Computed values

When HfSn2O4 (P42/mbc) is calculated with r2SCAN, with faces that a learned potential relaxed and DFT didn't, the energy of formation of a 5 nm nanocrystal based on surface slabs optimised with an ML potential instead of DFT is -2.266 eV per atom. We ran r2SCAN meta-GGA on the (1-10) surface of Cs3LuH6 (P-1) (remark: the crystal distorts in a learned potential) and found that its semilocal ionization energy is 4.74 eV and its electron affinity at the semilocal level is 1.69 eV. We ran HSE06 hybrid DFT on Li$_2$Al$_2$TiSi$_3$O$_{12}$ (P1) and found that its calculated smallest direct band-gap energy E$_g$,dir is 4.97 eV. When pyrochlore Gd$_2$Mn$_2$O$_7$ (ion: Cu, by: interstitial, directions: 1) is calculated with a search for hops corrected in HSE06 (with a learned potential, which alone relaxed some or all structures), the HSE06-calculated migration energy E$_m$ of Cu_i along the easiest route is 1.89 eV. We ran r2SCAN meta-GGA on Ta$_{12}$C$_7$(11$\bar{2}$2) surface (P31m) and found that its surface formation energy is 2.84 J m-2. Measurements on ScVO4 (I41/amd) find an optical gap of 3.49 eV (77 K, lowest band of the luminescence excitation spectrum). When ScVO$_4$ (C2/c) is calculated with HSE06 hybrid DFT, the calculated band gap is 3.49 eV. We ran r2SCAN0 on Ba24HgHf5O36 (P-3) and found that its density ρ is 6.90 g/cm3 and its energy relative to the most stable decomposition products is 77 meV/atom. We ran r2SCAN meta-GGA on the (100) surface of WAl2C3 (Cmc21) and found that its surface formation energy is 1.76 J m-2.